Q: What does r2SCAN (on a learned potential's structures, which DFT didn't relax again where its forces were small, with any size correction from that potential's own relaxations) give for B-type lutetium oxide (ion: O, by: vacancy, directions: 1) (remark: here with no correction for the supercell's size)?
A: The activation energy for oxygen migration by the vacancy mechanism along the most favourable path is 0.64 eV.

Task: estimate the DFT-r2SCAN result for OSbTbZn (No. 129).
Answer: formation energy from the elements -1.89 eV/atom

Task: estimate the phonons alone in r2SCAN, at 300 K result for B₄Mo₂Ti₃W (No. 38).
Answer: r2SCAN electron mean free path at room temperature 9.7 nm

Q: What does r2SCAN+rVV10 give for an AsNiZr₂(100) slab (No. 11) (spin-unpolarized)?
A: The electron work function is 4.16 eV.

Experiment gives F6MoNaTl2 (Fm-3m) a density of 6.45 g/cm³ (elpasolite, powder).
Task: estimate the r2SCAN+U result for F₆MoNaTl₂ (No. 225).
Answer: crystallographic density Dx 6.67 g/cc and ΔE vs. competing phases -43 meV per atom

In the lab, Pb2CrO5 (C2/m) shows a volume of 16.03 Å³/atom (diffraction) and a formation enthalpy of -1172 kJ/mol (298.15 K, acid solution calorimetry).
Task: estimate the DFT (LDA) result for phoenicochroite (basic lead chromate) (compare: mixture).
Answer: V0 (LDA) 15.14 Å³/atom and energy of formation ΔEf (DFT-LDA) -1.774 eV/atom

Task: estimate the Boltzmann equation in r2SCAN+U, with Au's mass set to 52 result for AuCrO4 (P-1) (temperature: 300, grain: 50, mass of: Au, mass: 52.0).
Answer: mean fractional linewidth ⟨Γ/ω⟩ at room temperature from the phonon BTE (r2SCAN+U, one element assigned a different mass) 1.51 %, relative coherence contribution to the lattice thermal conductivity at room temperature (BTE, r2SCAN+U, mass of one element modified) 3.01 %, 4ph share of the total scattering rate of heat-carrying phonons at room temperature (r2SCAN+U phonon BTE, mass substitution on one element) 4.7 % and mean free path Λ50 at which the normalised cumulative κ_lat reaches 0.5 (r²SCAN+U BTE, one element's mass modified, T = 300 K) 48.3 nm

Task: estimate the r2SCAN+rVV10 result for GaIn₃Sb₄ (No. 121).
Answer: cell volume per atom 33.0 Å³/atom

Task: estimate the the bands' velocities (r2SCAN, with PBEsol's spin-orbit correction) result for AgKPt (No. 74).
Answer: Drude plasma energy at the r2SCAN level, with any correction for the spin-orbit interaction 2.44 eV

Q: What does DFT-r2SCAN give for NbTc₂Ti (No. 225)?
A: The cell volume per atom is 15.4 Å³/atom.

Task: estimate the DFT-r2SCAN result for Al₃S₂Se₂ (No. 12).
Answer: spread of the SC gap Δ(k) over the FS (r2SCAN, incl. any SOC correction) 104 %, intrinsic London penetration depth from r²SCAN, with any correction for spin-orbit coupling 63 nm, clean-limit coherence length (r2SCAN, with any SOC correction) 1068 nm, λep⟨(ħω)²⟩ in r²SCAN, including any correction for spin–orbit coupling 227 meV² and Allen-Dynes logarithmic average frequency ωln (r2SCAN, any SOC correction included) 18.3 meV

Q: What does DFT-HSE06 give for Se₄SnZr (No. 44)?
A: The theoretical min. direct gap is 1.63 eV, the crystallographic density Dx is 5.13 g/cc and the ΔE vs. competing phases is 38 meV per atom.